Calculated properties

formula	space group	case	method	remark	result	lab value
wurtzite zinc polonide	-	-	DFT-HSE06	-	energy of formation -0.38 eV per atom	-
Lu2ZnGe2	Immm, No. 71	-	r2SCAN+SOC	-	volume 19.8 Å³ per atom	-
NiCo2Ir2ZnGa2	P4mm, No. 99	-	DFT-PBEsol	-	energy of formation -0.20 eV per atom	-
Pu2Rh2In	P4/mbm, No. 127	+2.4% [100] uniaxial strain	PET-OMat-S (machine-learned potential)	-	volume 21.2 Å³ per atom	-
yttrium platinum borocarbide	I4/mmm, No. 139	uniaxial strain ∥ [001]: +2%, transverse dimensions constant	HISS+SOC	-	density of states within about 0.2 eV of the Fermi level 0.270 states/eV per atom	-
MoW6Al	P4/mmm, No. 123	-	MACE-MPA-0 (machine-learned potential)	-	energy of formation 0.06 eV per atom	-
V2Pd3Pt3	Fmmm	-	DFT-HSE06	-	bulk modulus 205 GPa	-
MgTi3Fe4	R-3m, No. 166	-	EAM (force field)	-	volume 14.8 Å³ per atom	-
Ca2PbCl6	P-31c	-	HSE06+D3	-	density 3.103 g/cm³; mean distance to the nearest neighbour 2.771 Å; lattice constant a 7.259 Å; lattice constant c 11.73 Å	-
MgScPdNi	F-43m	-	WC	-	volume 15.6 Å³ per atom	-
Hg4Ag3	I4/mmm, No. 139	-	DFT-r2SCAN	-	density of states within about 0.2 eV of the Fermi level 0.319 states/eV per atom	-
PbMnZnF6	P312, No. 149	-	MACE-MPA-0 (machine-learned potential)	-	volume 15.9 Å³ per atom	-
Mn3Co5	Pmm2, No. 25	+4.5% (001) biaxial strain	MEAM (force field)	-	energy relative to the unstrained cell 34.54 meV/atom; mean in-plane stress, positive in tension 10.26 GPa	-
wadsleyite (Mg2SiO4)	Imma	at 10 GPa	DFT-PBEsol	-	volume 9.2 Å³ per atom	Mg2SiO4 (Imma) at ambient pressure: volume 9.61 Å³/atom (diffraction)
beta-cristobalite silica	I-42d, No. 122	-	BKS (force field)	doubtful	volume 16.9 Å³ per atom	SiO2 (P3121): volume 12.56 Å³/atom (diffraction)
MnAu8Cu2	C2/m, No. 12	-	DFT-r2SCAN	-	net moment 0.40 μB per atom	-